Computed values

trigonal Mg3Sb2
functional: SCAN
atomic volume: 25.9 Å^3/atom
measured: volume 26.18 Å³/atom (diffraction)

C54 TiSi2
functional: GGA-PBE
atomic volume: 14.2 Å^3/atom
measured: volume 14.14 Å³/atom (diffraction)

CdYb2S4 thiospinel
functional: GGA-PBEsol
atomic volume: 23.8 Å^3/atom
measured: volume 24.24 Å³/atom (diffraction)

austenitic GaMnNi2
functional: PBE+D3
atomic volume: 11.8 Å^3/atom

Cu4KAsS4 (P21)
functional: r²SCAN+D3
atomic volume: 18.8 Å^3/atom
measured: volume 19.65 Å³/atom (293 K, diffraction)

infinite-layer NiLaO2
functional: revTPSS
atomic volume: 13.0 Å^3/atom

dwornikite (NiSO4·H2O)
functional: GGA-PBE
atomic volume: 9.9 Å^3/atom
measured: volume 9.52 Å³/atom (273 K, diffraction)

rock-salt SrO (Fm-3m)
functional: GGA-PBEsol
atomic volume: 16.9 Å^3/atom
measured: volume 17.18 Å³/atom (diffraction)

cubic BaF2 (Fm-3m)
functional: LAK
atomic volume: 20.1 Å^3/atom
measured: volume 19.86 Å³/atom (diffraction)

wurtz-stannite MgCu2SiS4
functional: r²SCAN0
atomic volume: 18.8 Å^3/atom
measured: volume 18.83 Å³/atom (293 K, diffraction)

α-Cs3Sb2Cl9 (P321)
functional: LDA
atomic volume: 29.6 Å^3/atom
measured: volume 33.68 Å³/atom (diffraction)

Ba2ZnWO6 (Fm-3m)
functional: LDA
atomic volume: 12.8 Å^3/atom
measured: volume 13.37 Å³/atom (diffraction)